Calculations on Al3PAs2 (P3m1) with HSE03 yield a calculated smallest direct gap of 2.797 eV. Calculations on MgCd2SeTe2(010) surface (Cm, monoclinic) (11.2 Å film) with GGA-PBEsol yield a calculated smallest direct gap of 1.656 eV. With GGA-PBE, we obtain for Y2CdZrO6(001) surface (P21/c, monoclinic) (8.6 Å film) a calculated smallest direct gap of 2.314 eV. Calculations on SnGe2SeTe2(11-20) surface (P3m1, trigonal) (6.3 Å film) with r²SCAN yield a calculated smallest direct gap of 1.016 eV. With PBE0@PBE, we obtain for rock-salt calcium selenide(110) surface (12.5 Å film) a calculated smallest direct gap of 3.667 eV. When bulk CaSe (NaCl structure, Fm-3m) is measured, the smallest direct gap is 4.9 eV (2 K, at X). With HSE06@PBE, we obtain for the (10-10) surface of hexagonal Na3Sb (P63/mmc) (4.6 Å film) a calculated smallest direct gap of 0.851 eV. Measurements on Na3Sb (hexagonal, P63/mmc) find a band gap of 1.1 eV (n-type photocathode). Calculations on quartz (silica) (P3221, trigonal) with PBE+D3(BJ) yield a calculated smallest direct gap of 6.899 eV. Experimentally, SiO2 (P42/mnm) has an optical gap of 8.75 eV (single crystal, 290 K, optical absorption threshold). With r2SCAN+rVV10, we obtain for barium carbonate (R3m, rhombohedral) a calculated smallest direct gap of 4.985 eV. Calculations on GaAl3AsSb3(11-20) surface (R3m, rhombohedral) (10.8 Å film) with GGA-PBE yield a calculated smallest direct gap of 0.852 eV. Calculations on the (010) surface of Ta2O5 (Cmmm) (13.0 Å film) with HSE06@PBE yield a calculated smallest direct gap of 3.808 eV. Experiment gives bulk Ta2O5 (Amm2) a band gap of 4.0 eV (powder, diffuse reflectance). Calculations on rutile hafnium oxide(001) surface (P42/mnm, tetragonal) (14.6 Å film) with HSE06@PBE yield a calculated smallest direct gap of 5.189 eV. Measurements on bulk HfO2 (phase not stated) find a smallest direct gap of 5.9 eV. Calculations on wurtzite cadmium telluride(10-10) surface (P63mc, hexagonal) (11.9 Å film) with HSE06@PBE yield a calculated smallest direct gap of 1.961 eV. Experimentally, CdTe (P63mc) has a band gap of 1.47 eV (film, UV-Vis absorption). Calculations on a 2D slab of cadmium chloride (R-3m, rhombohedral) (4 layers) with GGA-PBEsol yield a calculated smallest direct gap of 3.521 eV. Experiment gives bulk CdCl2 (R-3m) a band gap of 6.4 eV (single crystal, near-normal-incidence reflectance). Calculations on a sheet of MoSSe (Cm) (1 layer) with DFT-LDA yield a calculated smallest direct gap of 1.706 eV. With DFT-LDA, we obtain for a 2D slab of ZrPtS2Se2 (Pm, monoclinic) (2 layers) a calculated smallest direct gap of 0.569 eV. With revPBE, we obtain for GaPSe4(100) surface (I-4, tetragonal) (12.0 Å film) a calculated smallest direct gap of 1.424 eV. With HSE, we obtain for β-gallium selenide a calculated smallest direct gap of 1.713 eV. Experimentally, it has a smallest direct gap of 1.97 eV (powder, diffuse reflectance). Calculations on ordered Sn0.25Si0.75(001) surface (Cmcm, orthorhombic) (6.0 Å film, hydrogen-capped) with DFT-LDA yield a calculated smallest direct gap of 1.367 eV. With PBE+D3(BJ), we obtain for a 2D slab of 2H-WSSe (2 layers) a calculated smallest direct gap of 1.211 eV. In the lab, WSSe (alloy, P63/mmc) shows an optical gap of 1.77 eV (1 layer, micro-photoluminescence peak). Calculations on a sheet of AgCuI2 (P21/m) (1 layer) with revPBE+D3(BJ) yield a calculated smallest direct gap of 1.982 eV. Calculations on GaAlS3 (C2/m, monoclinic) with GGA-PBEsol yield a calculated smallest direct gap of 1.587 eV. With HSEsol, we obtain for ordered Hf0.5Ti0.5O2(010) surface (P21/m, monoclinic) (7.3 Å film) a calculated smallest direct gap of 5.120 eV. With r²SCAN, we obtain for OsSe2 (Pnnm) a calculated smallest direct gap of 0.756 eV. Calculations on ZnSiN2 (P3m1) with RPBE yield a calculated smallest direct gap of 0.700 eV. With HSE, we obtain for ordered PbS0.5Se0.5(11-20) surface (P3m1, trigonal) (10.1 Å film) a calculated smallest direct gap of 2.035 eV. In experiments on bulk PbS0.5Se0.5 (alloy, Fm-3m), the band gap is 0.33 eV (300 K). Calculations on ordered Ge0.25Si0.75(11-20) surface (R3m, rhombohedral) (3.9 Å film, hydrogen-capped) with HSE06@PBE yield a calculated smallest direct gap of 2.838 eV. Calculations on BaAgAs(11-20) surface (P63/mmc, hexagonal) (9.0 Å film) with optB88-vdW yield a calculated smallest direct gap of 0.349 eV. With HSEsol, we obtain for a sheet of Sb2S3 (R-3m) (1 layer) a calculated smallest direct gap of 1.361 eV. Experiment gives bulk Sb2S3 (Pnma) a smallest direct gap of 1.72 eV (single crystal, optical absorption). With HSE06+D3(BJ), we obtain for ilmenite sodium niobate(10-11) surface (17.9 Å film) a calculated smallest direct gap of 5.468 eV. In the lab, bulk NaNbO3 (Pbcm) shows a smallest direct gap of 4.45 eV (295 K, spectroscopic ellipsometry). With r²SCAN, we obtain for a sheet of InGaSe2 (P3m1) (3 layers) a calculated smallest direct gap of 1.243 eV. With HSE06@PBE, we obtain for the (110) surface of BN (F-43m) (9.0 Å film) a calculated smallest direct gap of 4.265 eV. Measurements on BN (hexagonal (layered), P63/mmc) find a smallest direct gap of 6.42 eV (film, 300 K, photocurrent excitation spectroscopy). With GGA-PBEsol, we obtain for NaCuSe(100) surface (P4/nmm, tetragonal) (8.1 Å film) a calculated smallest direct gap of 0.251 eV.